First-principles data

Q: What does evGW0@PBEsol give for ZnTe (space group P6422)?
A: The calculated minimum direct band gap is 1.200 eV.
In experiments on ZnTe (zincblende, F-43m), the band gap is 2.28 eV (300 K).

Q: What does hybrid DFT (HSE06) give for rhombohedral tetraaluminium tricarbide (+1.2% uniaxial deformation along [112̄0])?
A: The calculated minimum direct band gap is 2.894 eV.

Q: What does evGW0@r²SCAN give for SrZrN2 (space group P4/nmm)?
A: The calculated minimum direct band gap is 2.395 eV.

Q: What does HISS+SOC give for MgCu₂SiS₃Se (space group Cm)?
A: The calculated minimum direct band gap is 3.317 eV, the harmonic mean of the directional hole effective masses is 0.661 m_e, the G_VRH is 31.16 GPa, the Young's modulus E in the Hill approximation is 82.00 GPa, the isotropic Poisson ratio (VRH) is 0.316 and the longitudinal wave speed c_L in a polycrystal is 5.539 km s⁻¹.

Task: estimate the TASK result for rocksalt lead monoselenide (space group Fm3̄m) (under biaxial strain of -0.5% in the (110) plane).
Answer: calculated minimum direct band gap 1.321 eV
When unstrained PbSe (rocksalt, Fm-3m) is measured, the smallest direct gap is 0.29 eV (300 K, direct).

Task: estimate the EV93 result for monoclinic copper germanium sulphide (under biaxial strain of +1% in the (010) plane).
Answer: calculated minimum direct band gap 0.414 eV
As measured, unstrained Cu2GeS3 (Cc) has a band gap of 1.59 eV (exciton photoluminescence).

Q: What does DD-r²SCANH give for Li₂TiTeO₆ (space group Fm3̄m)?
A: The calculated minimum direct band gap is 4.317 eV and the median of the optical transition energies is 9.880 eV.
Measurements on Li2TiTeO6 (Pnn2) find a band gap of 3.67 eV.

Q: What does r²SCANh give for Sc3AlN4 (space group I4/mmm)?
A: The calculated minimum direct band gap is 1.386 eV.

Task: estimate the r²SCAN0 result for MgCdHgS₃ (space group Imm2).
Answer: calculated minimum direct band gap 2.918 eV

Q: What does hybrid DFT (HSE06) give for Ca₄Nb₂O₉ (space group P6₃/m)?
A: The calculated minimum direct band gap is 5.764 eV.

Q: What does HSE03 give for Ga3P2Sb (space group Imm2)?
A: The calculated minimum direct band gap is 1.298 eV.
Measurements on Ga3P2Sb (alloy, F-43m) find a band gap of 1.7 eV (film, spectroscopic ellipsometry).

Task: estimate the r²SCAN50 result for dilead trioxide (space group P2₁/c) (at 16 GPa).
Answer: calculated minimum direct band gap 4.556 eV